When a neutral S vacancy (next to 3 In) in InGaS2 in P-6m2 (simulation box of 32 atoms) is calculated with r2SCAN+D3(BJ), the calculated widest band gap in the vicinity of the Fermi level is 0.805 eV and the calculated energy of the lowest unoccupied state relative to the highest occupied state is 0.805 eV.
When GaAlAs2 in P3m1 (under -0.8% of biaxial strain in the (0001) plane) is calculated with MS2, the calculated widest band gap in the vicinity of the Fermi level is 1.223 eV and the calculated energy of the lowest unoccupied state relative to the highest occupied state is 1.223 eV.
We ran HSE on Zr3GeO8 in I-42m and found that its calculated widest band gap in the vicinity of the Fermi level is 5.694 eV and its calculated energy of the lowest unoccupied state relative to the highest occupied state is 5.694 eV.
When a neutral O interstitial in LiNO3 in R-3c (30-atom cell) is calculated with HSE06@PBE, the calculated widest band gap in the vicinity of the Fermi level is 4.171 eV and the calculated energy of the lowest unoccupied state relative to the highest occupied state is 4.171 eV.
We ran GGA-PBE on a neutral Li vacancy in NaLiNb2O6 in R3 (simulation box of 40 atoms) and found that its calculated widest band gap in the vicinity of the Fermi level is 2.984 eV and its calculated energy of the lowest unoccupied state relative to the highest occupied state is 0.000 eV.
We ran GGA-PBE on Ag-site Ni in LiAgCl2 in I41/amd (substituted fraction x = 1/8) and found that its calculated widest band gap in the vicinity of the Fermi level is 0.437 eV and its calculated energy of the lowest unoccupied state relative to the highest occupied state is 0.000 eV.
We ran LDA on ScBi2FeO6 in R3 and found that its calculated widest band gap in the vicinity of the Fermi level is 1.082 eV and its calculated energy of the lowest unoccupied state relative to the highest occupied state is 1.082 eV.
We ran r²SCAN on Te substituting for Se (next to 6 Pb) in Pb2SnSe3 in P-3m1 (1 in 12) and found that its calculated widest band gap in the vicinity of the Fermi level is 0.235 eV and its calculated energy of the lowest unoccupied state relative to the highest occupied state is 0.235 eV. Experimentally, Pb2SnSe3 (alloy, Fm-3m) has a band gap of 0.1 eV (film, doped, 2 K, infrared Landau-level magneto-spectroscopy).
When a neutral Mg vacancy (next to 2 Se and 2 Te) in Mg3SeTe2 in I-4m2 (30-atom cell) is calculated with r²SCAN, the calculated widest band gap in the vicinity of the Fermi level is 1.335 eV and the calculated energy of the lowest unoccupied state relative to the highest occupied state is 1.129 eV.
When Ga3Al4P7 in R3m is calculated with LDA, the calculated widest band gap in the vicinity of the Fermi level is 1.430 eV and the calculated energy of the lowest unoccupied state relative to the highest occupied state is 1.430 eV.
When a neutral I vacancy (site 1 of 4) in PbCdI4 in P3m1 (simulation box of 24 atoms) is calculated with PBE+D3(BJ), the calculated widest band gap in the vicinity of the Fermi level is 1.388 eV and the calculated energy of the lowest unoccupied state relative to the highest occupied state is 0.178 eV.
When rutile GeO2 in P42/mnm is calculated with LDA, the calculated widest band gap in the vicinity of the Fermi level is 1.881 eV and the calculated energy of the lowest unoccupied state relative to the highest occupied state is 1.881 eV. As measured, it has a band gap of 4.68 eV (rutile).